{"formula": "tetragonal CePd2Ga2", "sg": "P4/nmm", "case": "-0.75% isotropic strain within the (110) plane", "xc": "DFT-PBEsol", "a [Å]": 4.206, "cell parameter along the c axis [Å]": 10.38, "crystal density [g cm⁻³]": 8.909, "average distance from each atom to its closest neighbor [Å]": 2.615, "minimum first-shell coordination distance d_min of Pd [Å]": 2.446, "maximum distance from Pd to its first-shell neighbors [Å]": 2.521, "measured": "unstrained CePd2Ga2 (P4/nmm): a = 4.425, c = 9.845 Å (polycrystal, 295 K, powder XRD)"}
{"formula": "monoclinic In2GaAlO6", "sg": "Cm", "xc": "LAK", "remark": "doubtful", "direction-averaged hole mass m_h (harmonic mean) [mₑ]": 2.101}
{"formula": "tetragonal CuSe", "sg": "P4/nmm", "case": "[100] axis strained uniaxially by -1.5%", "xc": "PBE+D3(BJ)", "density of states within about 0.2 eV of the Fermi energy [states/eV per atom]": 0.672, "mean Fermi velocity ⟨v_F⟩ [10⁵ m/s]": 4.776, "strain energy [meV per atom]": 0.949, "uniaxial stress (+ tensile, − compressive) [GPa]": -0.939}
{"formula": "tetragonal SnSi3", "sg": "P-4m2", "xc": "GW (G0W0@PBE)", "theoretical lowest direct band-gap energy E_dir [eV]": 0.915}